Computed values

formula & space group & system & functional & remark & result & measured \\
\hline
As$_{2}$La$_{6}$S & C2/m, monoclinic & - & r²SCAN & - & bulk modulus B$_{0}$ 47 GPa & - \\
Ag$_{3}$Ba$_{2}$In$_{6}$ & P31m, trigonal & $\mathrm{V_{In}}$[0] defect (4-fold site), 33-atom simulation cell & GGA-PBEsol & - & density of states within about 0.4 eV of the Fermi energy 0.531 states/eV per atom & - \\
Al$_{4}$CoCuNi$_{2}$ & P4mm, tetragonal & - & GGA-PBEsol & - & unit-cell parameter a 2.875 Å; unit-cell edge length c 11.51 Å & - \\
Ba3V2O8 & R-3m & Rh substituting for V, 1 in 4 & GW (G₀W₀@PBE) & - & calculated largest E$_{g}$ near the Fermi energy 2.681 eV; calculated E$_{gap}$ (HOMO-LUMO) 2.681 eV & undoped Ba3V2O8 (R-3m): band gap 3.57 eV (powder, UV-vis diffuse reflectance) \\
GaMg$_{3}$Ni$_{2}$ & Fd$\bar{3}$m, cubic & $\mathrm{Mg_{Ni}}$[0] defect, 24-atom simulation cell & HSE & - & density of states within about 0.4 eV of the Fermi energy 0.325 states/eV per atom & - \\
As$_{3}$GaIn$_{5}$Sb$_{3}$ & Cm, monoclinic & - & r²SCAN & - & unit-cell parameter a 16.43 Å; b lattice parameter 4.424 Å; unit-cell edge length c 10.55 Å & - \\
PrAgSb2 & P4/nmm & (100) surface, 4.3 Å film & optB86b-vdW+U+SOC & - & density of states within about 0.2 eV of the Fermi energy 0.559 states/eV per atom; highest spin magnetic moment among all atomic sites 1.924 μB; magnitude of the largest atomic orbital magnetic moment 1.208 μB & - \\
Rb2CuVS4 & Fddd & (010) surface, 6.6 Å film & HSE & - & EA 2.54 eV & - \\
AlCo$_{2}$Si & - & (110) film, ca. 8 Å thick, in the ordered crystal's own setting, outermost Al sites occupied by In & HSE & - & density of states within about 0.2 eV of the Fermi energy 0.283 states/eV per atom; highest spin magnetic moment among all atomic sites 1.135 μB & - \\
O$_{6}$Si$_{2}$W & C2/c, monoclinic & (001) facet, 4.8 Å thin film & GGA-PBEsol & - & density of states within about 0.2 eV of the Fermi energy 0.341 states/eV per atom & - \\
Cu6Zn & R-3 & (11-20) surface, 10.1 Å film & LDA & - & density of states within about 0.2 eV of the Fermi energy 0.306 states/eV per atom & - \\
FeSc$_{4}$Zn$_{3}$ & P4/mmm, tetragonal & (110) facet, 6.8 Å thin film & GGA-PBEsol & - & net spin moment 0.05 μB per atom & - \\
As$_{2}$F$_{12}$Zn & P$\bar{1}$, triclinic & sheet, 1 monolayer & HSE06+D3 & - & ⟨d$_{NN}$⟩ 1.761 Å; out-of-plane distance between the outermost atoms 6.892 Å; unit-cell parameter a 4.950 Å; b lattice parameter 5.238 Å & - \\
MoTa & P4/nmm, tetragonal & (100) facet, 9.6 Å thin film & SevenNet-l3i5 (machine-learned potential) & - & γ$_{surf}$ 2.72 J/m^2 & - \\
Zr4CO & Pnc2 & - & HISS & - & density of states within about 0.4 eV of the Fermi energy 0.484 states/eV per atom & - \\
Ga2SnBi2 & I4/mmm & (101) surface, 11.2 Å film & HLE17 & doubtful & density of states within about 0.2 eV of the Fermi energy 0.491 states/eV per atom & - \\
Be$_{2}$GeP$_{4}$Sn & I$\bar{4}$, tetragonal & (100) facet, 5.3 Å thin film & r²SCAN & doubtful: the cells may differ in a second way, such as a distortion that only some of them made, so their differences needn't come from the stated change & ionisation energy 4.96 eV & - \\
Bi$_{4}$La$_{3}$Pt$_{3}$ & I$\bar{4}$3d, cubic & $\mathrm{Hf_{La}}$ defect, x_Hf = 16.7% & GGA-PBEsol & - & unit-cell parameter a 10.03 Å; ⟨d⟩ from the doped site to its 12 NNs 3.262 Å; change in cell volume per atom -2.118 % & - \\
Sc5ZrRh6 & Cmmm & (010) surface, 6.7 Å film & r²SCAN+rVV10 & - & γ$_{surf}$ 1.94 J/m^2 & - \\
CoGe$_{2}$O$_{6}$Sr & C2/c, monoclinic & (001) facet, 10.5 Å thin film & r²SCAN & - & EA 2.89 eV & - \\
GeMg$_{2}$ & P31m, trigonal & $\mathrm{V_{Ge}}$[0] defect (site 2 of 2), Ge-rich environment, 27 atoms per supercell & MACE-MPA-0 (machine-learned potential) & - & formation energy 1.25 eV & - \\
Bi$_{3}$SSbTe$_{5}$ & Cm, monoclinic & $\mathrm{V_{Te}}$[0] defect (site 1 of 5), 30-atom simulation cell & HSE06+D3(BJ) & - & calculated largest E$_{g}$ near the Fermi energy 0.511 eV; calculated E$_{gap}$ (HOMO-LUMO) 0.511 eV & - \\
AlCo$_{8}$ & I4/mmm, tetragonal & (101) facet, 9.4 Å thin film & r²SCAN & - & net spin moment 1.59 μB per atom & - \\
CoPt$_{4}$Zn & P4/mmm, tetragonal & - & TASK & - & density of states within about 0.2 eV of the Fermi energy 0.562 states/eV per atom; spin polarization ratio near the Fermi energy -44.11 %; highest spin magnetic moment among all atomic sites 2.295 μB & - \\
Co$_{7}$Mn$_{3}$ & P4/mmm, tetragonal & (101) facet, 9.6 Å thin film & HSE & not the ground state; doubtful & net spin moment 2.48 μB per atom & - \\
NiPd3Cu2Sn2 & Pmmm & - & MS1 & doubtful: it includes the strain energy of another functional's geometry & ΔE$_{mix}$ vs. Pmmm Pd$_{2}$CuSn and Pmmm Ni$_{2}$CuSn 8.227 meV per atom & - \\
Ca$_{3}$LiO$_{6}$Sb & R$\bar{3}$c, rhombohedral & $\mathrm{Sn_{Sb}}$ defect, site fraction 1/4 & r²SCAN & doubtful & energy of substitution 2.21 eV & - \\
HfPd$_{9}$Zn$_{2}$ & P4/mmm, tetragonal & $\mathrm{Fe_{Pd}}$ defect (site 3 of 4), site fraction 1/18 & r²SCAN & - & density of states within about 0.4 eV of the Fermi energy 0.592 states/eV per atom; spin polarization ratio near the Fermi energy -11.86 %; total magnetization of the cell 4.971 μB; highest spin magnetic moment among all atomic sites 3.550 μB & - \\
CsNaPH & P3m1 & (11-20) surface, 10.2 Å film & rMS-RPBEl & - & EA 1.37 eV & - \\
PdSe$_{3}$SnTe & P2$_{1}$, monoclinic & - & GGA-PBEsol & doubtful: the cell and its end members may not have kept one structure & ΔE$_{mix}$ vs. P21/c PdSnSe$_{4}$ and P21/c PdSnTe$_{4}$ -3.240 meV per atom & - \\
Ni$_{2}$RuW & I$\bar{4}$m2, tetragonal & - & HSE & doubtful: it includes the strain energy of another functional's geometry & ΔH$_{f}$ 0.03 eV/atom & - \\
Sc6As3PS2 & C2/m & - & SG4 & - & density of states within about 0.4 eV of the Fermi energy 0.305 states/eV per atom & - \\